Calculations on trigonal GaAl₅SbAs₅ (P3m1) with HSE yield an enthalpy of formation of -0.51 eV per atom.
With WC, we obtain for B2 LaIn a density of states within about 0.2 eV of the Fermi energy of 0.581 states/eV per atom and an average band velocity magnitude at EF of 3.335 10⁵ m/s.
Calculations on Cs2KH6N3 (Cm) with revTPSS (remark: doubtful: it includes the strain energy of another functional's geometry) yield an enthalpy of formation of -0.24 eV per atom.
With r²SCAN, we obtain for trigonal Zn₃SSe₂ (P3m1) a mass density of 4.929 g/cm^3, a mean distance to the closest neighbouring atom of 2.397 Å, a unit-cell parameter a of 3.936 Å, a c-axis length of 19.39 Å and a mean Zn-site bond distance (CN = 4) of 2.416 Å.
With MACE-MPA-0 (machine-learned potential), we obtain for hexagonal Ti₆BAs₂ (P6̄2m) (remark: without LO-TO splitting) an ω_max(Γ) of 391 cm-1.
With optB88-vdW, we obtain for CuBiSe2 (R3m) a V/N of 27.8 Å^3/atom.
Experiment gives unstrained HfS2 (phase not stated) a band gap of 1.96 eV (single crystal, 298 K, indirect, E perpendicular to c, optical transmission). With GW (G0W0@r²SCAN), we obtain for rhombohedral hafnium disulfide (HfS₂) (R3̄m) (+0.5% uniaxial strain along [0001]) (remark: doubtful: the step to a band edge, which was taken from another method's bands, may not hold here) a computed VBM–CBM gap of 2.19 eV.
Calculations on Li2CN2 (I4/mmm) with GGA-PBEsol yield a computed min. direct gap of 3.635 eV.
Calculations on cubic LiYAuGa (F4̄3m) with MS-B86bl yield a V/N of 18.3 Å^3/atom.
Calculations on rhombohedral Na₃WO₃F₃ (R3) with r²SCAN (remark: without LO-TO splitting) yield an ω_max(Γ) of 935 cm-1.
Calculations on monoclinic MnGe₂I₆ (C2/m) with PBEsol+DMFT yield a maximum long-time d-shell magnetic moment in the paramagnetic phase of 4.877 μ_B and a max. d-shell μ_inst of 4.889 μ_B.
With r²SCAN, we obtain for tetragonal Mo₂Si (I4/mcm) (+1.8% shear strain between [100] and [001]) a density of states within about 0.2 eV of the Fermi energy of 0.725 states/eV per atom, a strain-induced change in total energy of 2.149 meV per atom and a shear stress τ of 2.668 GPa.
Calculations on rhombohedral SrZnC₂O₆ (R3̄) (-0.75% biaxial strain in the (10-10) plane) with r²SCAN yield a V/N of 11.5 Å^3/atom.
Calculations on monoclinic Na₂MoO₂Te₂ (C2/c) with HSE yield an electron effective mass of 2.21 m0.
Calculations on CsCl-type TiCo with AM05 (remark: doubtful: the run may have ended in a false, metastable or unconverged electronic or spin state) yield a density of states within about 0.4 eV of the Fermi energy of 1.352 states/eV per atom and a max. atomic spin moment ms of 0.000 μ_B.
Calculations on cubic TiVCr₄ (F4̄3m) with revTPSS yield an enthalpy of formation of -0.02 eV per atom.
Calculations on LiPd2Sn (Fm-3m) (on the lattice of ZrPd2Sn) with BEEF-vdW yield a computed VBM–CBM gap of 0.00 eV.
Calculations on GdCu2In (Fm-3m) with LDA+U yield a density of states within about 0.2 eV of the Fermi energy of 0.334 states/eV per atom, an average band velocity magnitude at EF of 6.555 10⁵ m/s, a spin polarisation near the Fermi level of -19.51 % and a max. atomic spin moment ms of 7.078 μ_B.
Calculations on orthorhombic LaZnSi (Imma) with GGA-PBEsol yield an enthalpy of formation of -0.60 eV per atom.
Measurements on MgO (Fm-3m) at ambient pressure find a volume of 9.28 Å³/atom (77 K, diffraction). With GGA-PBEsol, we obtain for h-magnesium oxide (at 4 GPa) a V/N of 10.7 Å^3/atom.
Calculations on trigonal CaCu₂As₂ (P3̄m1) with GGA-PBEsol yield an electron-phonon resistivity at 300 K of 24.5 μΩ·cm.
Calculations on tetragonal TaTiCrRu (P4mm) with r²SCAN yield a V/N of 14.8 Å^3/atom.
With GGA-PBEsol, we obtain for tetragonal manganese diantimonide (MnSb₂) (I4/mcm) (remark: doubtful) a spin polarisation near the Fermi level of -13.12 %.
With r²SCAN+D3(BJ)-ATM, we obtain for monoclinic RbKZnSn (P2₁/m) (+3.6% biaxial strain in the (001) plane) a strain-induced change in total energy of 4.094 meV per atom and a mean biaxial stress (tension positive) of 0.489 GPa.